Calculated properties

TaSbO4 (No. 52); r2SCAN; volume 13.7 Å³ per atom; vs experiment: volume = 13.37 Å³/atom (diffraction)
Nb2AuAl3 (No. 194); r2SCAN; bulk modulus 166 GPa